Simulation summary

When As1 Ge1 P1 Sn1 Zn1 [P1] is calculated with SOGGA, the calculated band gap is 0.0 eV.
We ran r2SCAN on Li2Ti7Nb6O30 [P3] (-4.5% uniaxial strain along [1-100]) and found that its calculated band gap is 2.9 eV.
When Ni3 Sn1 [I4/mmm] is calculated with rVV10, the calculated band gap is 0.0 eV. Experimentally, Ni3 Sn1 (P63/mmc) has a band gap of 0 eV (metallic, no gap).
When Sr2Y2O4IBr [P4mm] is calculated with LDA, the calculated band gap is 2.4 eV.
When Pd3In [Pm-3m] (+0.8% uniaxial strain along [111]) is calculated with HSE03, the calculated band gap is 0.0 eV.
When Ge4 Ni1 [P3_121] (-1% (0001) biaxial strain) is calculated with WC, the calculated band gap is 0.0 eV.
When Hf2 N4 Ti1 Zr1 [C2/m] (-2% [100] uniaxial strain) is calculated with LDA, the calculated band gap is 0.0 eV.
When FeAl5 [P-62m] (spins alternating (10-11) planes) is calculated with r2SCAN, the calculated band gap is 0.0 eV.
We ran evGW0@PBEsol on CuAgSb2O4 [P1] and found that its calculated band gap is 2.5 eV.
We ran r2SCAN on As1 B3 In3 P2 Sb3 [P1] and found that its calculated band gap is 0.0 eV.
When O4 Pt1 Si2 [P2_1/c] (-1% [100] uniaxial strain) is calculated with HSE06, the calculated band gap is 2.0 eV.
When Ag1 Co2 Cu1 [I-4m2] is calculated with HSE06, the calculated band gap is 0.0 eV.
When Ag7Cu3 [C2/m] (at 12 GPa) is calculated with HSE06, the calculated band gap is 0.0 eV.
We ran HSE06+D3(BJ) on C6H8N2 [P2_1/c] (external pressure of 4.5 GPa) and found that its calculated band gap is 3.7 eV.
When Rb1 Se2 Yb1 [R-3m] (biaxially strained by +1% in the (0001) plane, cell otherwise fixed) is calculated with CAM-B3LYP (remark: 4f levels left out), the calculated band gap is 5.7 eV.
We ran HISS on Co4Au [I4/m] (no spin) and found that its calculated band gap is 0.0 eV.